Calculations on AgCuNiSn (space group F-43m) with PET-OMat-S (machine-learned potential) yield an energy of formation of 0.06 eV/atom.
With CHGNet 0.3.0 (machine-learned potential), we obtain for h-ScN (space group P6₃/mmc) a volume of 13.5 Å³/atom. In experiments on ScN (Fm-3m), the volume is 11.39 Å³/atom (diffraction).
Calculations on KNbO3 (space group Amm2) with DFT (PBE) yield a lattice constant a of 3.983 Å, a lattice constant b of 5.789 Å, a lattice constant c of 5.824 Å, a density of 4.451 g/cm³, a mean distance to the nearest neighbour of 2.076 Å and a shortest distance from O to its first shell of neighbours of 1.871 Å. When it is measured, a = 4.007 Å (perovskite, on the paper's own axes) and the density is 4.64 g/cm³ (298 K).
With DFT (PBE), we obtain for AlScO₃ (space group P3m1) a mean electron mass of 0.46 m_e.
Calculations on spinel MgAl₂S₄ with DFT (PBE) yield a computed smallest direct gap of 2.567 eV. Experiment gives MgAl2S4 (Pnma) a band gap of 4.14 eV (single crystal, 300 K, optical energy gap).
Calculations on ordered Sc₀.₅Al₀.₅N (space group P4/mmm) (-1% isotropic strain within the (110) plane) with GW (G0W0@PBE) yield a computed band gap of 1.66 eV.
With MACE-MPA-0 (machine-learned potential), we obtain for InAlS₃ (space group R3c) a shear modulus (Hill average) of 31.63 GPa, a Young's modulus (Hill average) of 83.91 GPa, an elastic constant C11 of 136.7 GPa, an elastic constant C12 of 69.39 GPa, an elastic constant C13 of 47.99 GPa and an elastic constant C33 of 125.8 GPa.
Calculations on CuZr (space group Cm) (+1.5% isotropic strain within the (010) plane) with MACE-MPA-0 (machine-learned potential) yield a volume of 18.0 Å³/atom.
With DFT (PBEsol), we obtain for TaW₂ (space group Fmmm) a volume of 16.2 Å³/atom.
With MACE-MPA-0 (machine-learned potential), we obtain for LaNi₄Au (space group P6̄m2) (remark: without LO-TO splitting) a top optical phonon of 238 cm-1.
Calculations on PbFCl-type ZrOS (+2% isotropic strain within the (001) plane) with SevenNet-l3i5 (machine-learned potential) yield an energy relative to the unstrained cell of 9.268 meV/atom and a mean in-plane stress, positive in tension of 5.269 GPa.
Calculations on TiWAl₆ (space group P4/mmm) with DFT (PBE) yield a computed band gap of 0.00 eV.
With SevenNet-l3i5 (machine-learned potential), we obtain for ordered Ga₀.₈Al₀.₂N (space group R3̄m) (remark: without LO-TO splitting) a top optical phonon of 771 cm-1.
Calculations on rock-salt KBr (1 GPa) with r2SCAN meta-GGA yield a hole mass (harmonic mean over directions) of 1.306 m_e and a melting point of 1145 K. As measured, KBr (Fm-3m) at ambient pressure has a melting point of 1007 K (CRC Handbook value).
Calculations on fcc Fe (space group Fm-3m) with DFT (PBEsol) (remark: not the ground state) yield a density of states within about 0.2 eV of the Fermi level of 1.604 states/eV per atom, a mean Fermi velocity of 3.685 10⁵ m/s, a spin polarisation near the Fermi level of 4.72 % and a largest spin moment on one atom of 0.904 μB. Experiment gives it an ordered moment of 0.7 μB (γ, for Fe, neutron diffraction).
Calculations on MgHgPBr (space group R3m) with DFT-LDA yield a volume of 27.0 Å³/atom.